Computed values

When Cd2PbO4 (amorphous) is measured, the optical gap is 1.8 eV.
Q: What does PBEsol+U give for Cd$_{2}$PbO$_{4}$ [C2/m]?
A: The computed band gap is 0.28 eV.

Q: What does HSE give for Zn$_{8}$S$_{3}$Se$_{5}$ [R3m]?
A: The computed smallest direct gap is 2.434 eV.

Task: estimate the N12-SX result for GaAlAsSb [R3m] (-3% biaxial (0001) strain at constant perpendicular cell length).
Answer: computed band gap 0.46 eV

Task: estimate the HSE result for HfZrTaN3 [C2/c].
Answer: volume 11.3 Å³/atom

Q: What does M06-HF give for KNaMg$_{2}$As$_{2}$ [P4mm]?
A: The computed smallest direct gap is 5.542 eV.

Task: estimate the r²SCAN result for BiSO [I4/mmm].
Answer: formation energy -0.89 eV/atom

Q: What does GGA-PBEsol give for KGaSi [P$\bar{6}$m2]?
A: The lowest optical phonon at the zone centre (negative if imaginary) is 90.52 cm⁻¹.

Task: estimate the MACE-MPA-0 (machine-learned potential) result for FeCo2Al4 [I4/mmm].
Answer: shear modulus (Hill average) 92.01 GPa, Young's modulus (Hill average) 229.1 GPa, elastic constant C11 260.9 GPa, elastic constant C12 96.07 GPa, elastic constant C13 98.31 GPa and elastic constant C33 240.9 GPa

Task: estimate the GGA-PBEsol result for Cd$_{4}$S$_{2}$SeTe [P$\bar{4}$m2] (remark: without LO-TO splitting).
Answer: highest zone-center phonon 266 cm-1

Task: estimate the r²SCAN result for Na$_{2}$Ag$_{3}$Br$_{5}$ [C2/m] (remark: without LO-TO splitting).
Answer: highest zone-center phonon 169 cm-1

Q: What does GGA-PBEsol give for Cu$_{2}$CaGeSe$_{4}$ [I$\bar{4}$2m]?
A: The computed band gap is 0.57 eV.

Task: estimate the PBEsol on HSE06 bands with spin–orbit coupling result for stannite Ag$_{2}$CdSnS$_{4}$.
Answer: electron mobility at 300 K (mean over directions) 444.5 cm²/(V s), electron mobility at 300 K (in the basal plane) 432.2 cm²/(V s), electron mobility at 300 K (along c) 469.0 cm²/(V s), hole mobility at 300 K (mean over directions) 31.34 cm²/(V s), hole mobility at 300 K (in the basal plane) 29.36 cm²/(V s) and hole mobility at 300 K (along c) 35.30 cm²/(V s)

Q: What does PBEsol+SOC give for Ta$_{2}$CoNi$_{3}$ [R$\bar{3}$m] (remark: doubtful: it includes the strain energy of another functional's geometry)?
A: The energy of mixing from TaCo2 and TaNi2 in the Fd-3m structure is -10.31 meV/atom.

Q: What does optB88-vdW give for Nb$_{2}$Co [I4/mcm]?
A: The density of states within about 0.2 eV of the Fermi level is 0.939 states/eV per atom.

Experimentally, Al0.2In0.8P (P63mc) has a band gap of 1.8 eV (nanostructure, 300 K, broad cathodoluminescence peak assigned to the shell).
Task: estimate the GW (G0W0@r2SCAN) result for In4AlP5 [R3m].
Answer: computed band gap 1.75 eV

Q: What does r2SCAN+D3(BJ) give for InAlSe$_{3}$ [C2/m] (under an applied pressure of 3 GPa) (remark: without LO-TO splitting)?
A: The highest zone-center phonon is 405 cm-1.